Computed values

At the LDA level, C12H8Br2AgN4 (space group P-1, #2) (remark: doubtful: a missing or small moment may come from starting with too little spin, or none) shows a density of states within about 0.4 eV of the Fermi energy of 0.104 states/eV per atom.

According to SevenNet-l3i5 (machine-learned potential), ZrPd8 (space group I4/mmm) has a lowest optical phonon frequency at Γ (imaginary shown as negative) of 104.0 cm⁻¹.

According to TM, Ti$_{3}$VMoN$_{5}$ (space group No. 160) (remark: doubtful: it includes the strain energy of another functional's geometry) has a formation energy of -1.4 eV/atom.

According to HSE06, GaScB6N8 (space group Pmm2) (at 1 GPa) has a calculated band-gap energy of 0.9 eV.

According to PBEsol, lanthanum monosilicate (space group No. 15) ((001) biaxial strain, ε = -1.5%) has a hole effective mass (harmonic mean over directions) of 2.181 mₑ, a total energy per atom referenced to zero strain of 3.057 meV atom⁻¹ and an average of the two in-plane principal stresses (tension taken as positive) of -1.963 GPa.

At the r2SCAN level, Ru2GeSi (space group P21) (+1.2% biaxial strain in the (010) plane) (remark: doubtful: the gap is so narrow that the bands may be crossed or inverted) shows a calculated band-gap energy of 0.1 eV. Experimentally, unstrained RuSi0.5Ge0.5 (alloy, P213) has a band gap of 0.2 eV (electrical transport).

According to r2SCAN, Au$_{2}$Co$_{2}$TeO$_{6}$ (space group No. 12) ((010) biaxial strain, ε = +4.5%) has a total magnetic moment per atom of 0.5 μ_B/atom.

According to PET-OMat-S (machine-learned potential), CdPbHg$_{6}$Se$_{8}$ (space group No. 6) has a formation energy of -0.3 eV/atom.

At the PBEsol level, RhTi$_{4}$Al$_{5}$ (space group No. 123) shows a bulk modulus of 130 GPa.

At the mBJ level, C$_{3}$H$_{9}$ClSn (space group No. 11) (remark: doubtful) shows a conduction-band effective mass of 1.12 mₑ.

At the PBEsol level, Rb$_{2}$Li$_{2}$ZrTe$_{4}$ (space group No. 21) shows a calculated band-gap energy of 1.5 eV.

According to HSE06, Sc$_{7}$Ni$_{2}$Te$_{2}$ (space group No. 44) (-1.5% uniaxial strain parallel to [100]) has a calculated band-gap energy of 0.0 eV.

According to rev-vdW-DF2, delta-GaSe (space group P63mc) (+3% shear strain between [1-100] and [11-20]) has a hole effective mass (harmonic mean over directions) of 0.192 mₑ, a total energy per atom referenced to zero strain of 2.353 meV atom⁻¹ and a shear stress of 1.014 GPa. Experimentally, GaSe (P63mc) has a hole mass of 2.16 m_e (film, 1 layer, in the basal plane, room-temperature ARPES).

At the r2SCAN level, TiAgAl$_{3}$ (space group No. 156) (at p = 20 GPa) shows a cell parameter a of 4.112 angstrom, a lattice constant c of 5.283 angstrom, a ρ$_{calc}$ of 5.079 g/cm3, an average nearest-neighbour interatomic distance of 2.500 angstrom, a minimum first-shell coordination distance d$_{min}$ of Al of 2.452 angstrom and a maximum first-shell Al–neighbour separation r$_{max}$ of 2.953 angstrom.

At the PET-OMat-S (machine-learned potential) level, Hf$_{2}$TiVO$_{8}$ (space group No. 25) shows a lowest optical phonon frequency at Γ (imaginary shown as negative) of -249.0 cm⁻¹.

At the PBEsol+DMFT level, ZrMnSb (space group P4/nmm) shows a maximum PM-phase persistent d-shell moment of 0.495 μB, a largest instantaneous d-shell moment m$_{inst}$ of 2.031 μB and a quasiparticle mass renormalization of 1.471.

According to r2SCAN, ordered CoNiGe$_{0.5}$Si$_{0.5}$ (space group No. 99) (same cell size and shape as Pt$_{2}$Ni$_{2}$GeSi) has a speed of sound (shear waves, polycrystal) of 2.536 km/s and a Debye temperature Θ$_{D}$ from the average sound velocity of 357.6 K.

According to PBEsol, MnAl$_{2}$Ge (space group No. 63) (ferromagnetic) has a cell parameter a of 3.819 angstrom, a b of 7.634 angstrom, a lattice constant c of 7.872 angstrom, a ρ$_{calc}$ of 5.254 g/cm3 and an average nearest-neighbour interatomic distance of 2.475 angstrom.

At the rev-vdW-DF2 level, bismuthyl fluoride (space group No. 156) shows a formation energy of -1.7 eV/atom.

According to HSE06, RbKC2O2 (space group Cmcm) (+3% uniaxial strain along [010]) has a calculated band-gap energy of 3.3 eV.

At the r2SCAN level, TiSi$_{2}$C$_{3}$ (space group No. 36) shows a formation energy of -0.3 eV/atom.

At the HSE06+D3(BJ) level, C$_{14}$H$_{12}$N$_{2}$O$_{4}$ (space group No. 2) (at p = 6 GPa) shows a calculated band-gap energy of 3.4 eV.

At the N12 level, manganous oxide (space group No. 8) (at p = 2 GPa) shows a largest atomic spin magnetic moment of 4.058 μB. In experiments on MnO (Fm-3m) at ambient pressure, the ordered moment is 5 μB (for Mn, neutron diffraction).

At the r2SCAN level, NaInSnF6 (space group P312) shows a V/N of 18 A^3/atom.

At the HSE06 level, Na$_{2}$MnF$_{6}$ (space group No. 162) shows a largest atomic spin magnetic moment of 2.673 μB.

According to r²SCAN+D3(BJ), C$_{18}$H$_{12}$N$_{4}$ (space group No. 2) has a V/N of 11 A^3/atom. In experiments on it, the volume is 11.19 Å³/atom (295 K, diffraction).

According to HSE06, PbSrPBr (space group No. 160) has a calculated band-gap energy of 2.0 eV.

At the DD-PBE0 level, KCdCrBr$_{6}$ (space group No. 149) shows a calculated band-gap energy of 4.1 eV.

At the r²SCANh level, Li$_{2}$MnSiSe$_{4}$ (space group No. 121) ((001) biaxial strain, ε = +2.25%) shows a total magnetic moment per atom of 0.6 μ_B/atom.

At the EV93 level, ZrSn$_{2}$S$_{6}$ (space group No. 162) (P$\bar{3}$1m-ordered, unlike-pair fraction 33%) shows a conduction-band effective mass of 0.56 mₑ.

According to BEEF-vdW, EuCuAs (space group No. 109) has a total magnetic moment per atom of 2.3 μ_B/atom. As measured, EuCuAs (hexagonal Ni2In-type, P63/mmc) has a saturation moment per atom of 2.333 μB (single crystal, in a saturating field, 2 K, vibrating sample magnetometry).

According to revTPSS, calcium magnesium dioxide (space group No. 59) has a conduction-band effective mass of 0.36 mₑ.